crystal  space group  case  functional  result  observed
L12 Ni3Ge  Pm-3m  (111) surface  r2SCAN meta-GGA  molecular H₂O adsorption energy (DFT, r2SCAN) -0.35 eV  -
SnV(BO₃)₂  No. 148  -  r2SCAN meta-GGA  K0 167 GPa  -
CuIrO₄  No. 65  -  r2SCAN meta-GGA  K0 208 GPa  -
Li₅InAs₂Te  No. 119  -  r2SCAN+rVV10  D_calc 3.87 g/cm^3; formation energy with respect to competing phases -24 meV per atom; cohesive energy of the solid 3.01 eV/atom  -
Lu₂BiO₂  No. 139  -  a learned potential, Reuss's bound at 300 K, on a structure that the potential relaxed and DFT didn't  bulk modulus in the Reuss approximation at 300 K computed with a machine-learned force field 77.3 GPa  -
χ-WCo₃  -  (202̄1) slab  r2SCAN meta-GGA  WF 4.91 eV  -
VMo₇  No. 123  (111) slab  r2SCAN meta-GGA  surface energy σ 3.35 J m⁻²  -
CaPd₃N  No. 221  -  r2SCAN meta-GGA  D_calc 8.06 g/cm^3; formation energy with respect to competing phases 210 meV per atom; DOS at the Fermi level 0.61 per eV per atom  -
RbKY₂Ti₂Sn₂O₁₂  No. 4  -  r2SCAN+rVV10  formation energy from the elements -2.92 eV/atom  -
CuInSiSe₄  No. 82  (100) slab  the study of adsorption in HSE06 (starting from r2SCAN+rVV10's structures)  Ead of H using HSE06 0.59 eV  -
Zr₅N₆  No. 12  -  r2SCAN meta-GGA  magnetic moment per atom 0.00 μB per atom  -
Ti₃TaC₄  No. 221  -  r2SCAN meta-GGA  D_calc 7.44 g/cm^3; formation energy with respect to competing phases 0 meV per atom; cohesive energy of the solid 7.51 eV/atom; DOS at the Fermi level 0.21 per eV per atom  -
Sr2RuH6  Fm-3m  -  r2SCAN meta-GGA  cell volume per atom 12.2 Å^3/atom  volume 12.19 Å³/atom (diffraction)
ScMn₂Co₂Ni₂Sb₃  No. 119  -  r2SCAN meta-GGA  rigidity modulus 67 GPa; Young modulus 170 GPa  -
Mg₂HfGe₅Se₁₂  No. 149  -  r2SCAN meta-GGA  computed smallest direct band-gap energy Eg,dir 0.94 eV; computed Eg (with SOC) 0.80 eV  -
LiNbO3-type zinc metatitanate  -  -  HSE06 hybrid DFT  formation energy from the elements -2.50 eV/atom  ZnTiO3 (R-3): formation enthalpy -309.1 kcal/mol (298 K)
Hf₃TaNi₄GaSn₃  No. 111  -  r2SCAN meta-GGA  cell volume per atom 17.9 Å^3/atom  -
Si₄O₇S₂  No. 5  -  r2SCAN meta-GGA  cell volume per atom 16.5 Å^3/atom  -
Mo3Ga2N2  P-6m2  (20-21) surface  r2SCAN meta-GGA  surface energy σ 1.71 J m⁻²  -
Y₄O₄NI  No. 164  -  r2SCAN+rVV10  rigidity modulus 51 GPa; Young modulus 133 GPa  -
MgAg₇BeIn₂₃As₁₆Se₁₆  No. 1  -  r2SCAN meta-GGA  K0 54 GPa  -
ZnIn₃S₄  No. 156  -  r2SCAN+rVV10  cell volume per atom 25.1 Å^3/atom  -
BeGa₂Si₂O₈  No. 142  (100) slab  r2SCAN meta-GGA  surface energy σ 1.38 J m⁻²  -
Ba₂Sc₁₂Pd₁₀CuSb₁₂S₂  No. 25  -  r2SCAN meta-GGA  formation energy from the elements -1.21 eV/atom  -
TlBi₂In₃S₉  No. 11  -  HSE06+D3  formation energy from the elements -0.54 eV/atom  -
Ti₃Nb₂WO₁₄  No. 12  (100) slab  r2SCAN+rVV10  semilocal IP 9.04 eV; semilocal EA 7.35 eV  -
Mg₂ZnS₃  No. 9  -  r2SCAN+rVV10  formation energy from the elements -1.41 eV/atom  -
Y₂Co₉Si  No. 71  -  r2SCAN meta-GGA  highest magnetic moment on any atom 1.87 Bohr magnetons; μ0M 1.00 T; abs(P(EF)) 57 %; energy of the lowest non-ferromagnetic order relative to the ferromagnetic state 72 meV per magnetic atom  -
W₃NiGa₂C  No. 227  -  DFT (PBEsol)  D_calc 14.33 g/cm^3; formation energy with respect to competing phases 80 meV per atom; DOS at the Fermi level 0.53 per eV per atom  -
LiAl₅O₂N₄  No. 10  (100) slab  r2SCAN meta-GGA  surface energy σ 1.30 J m⁻²  -
tetragonal barium peroxide  -  -  a fit to the RPA's screening (on r2SCAN's bands)  screening wave vector 1.41 Å⁻¹  -
Mg2Al2GeTe3  P21  carriers: holes  HSE06 with spin-orbit coupling where it matters, at 300 K  HSE06 density-of-states hole mass mdh 1.59 m₀  -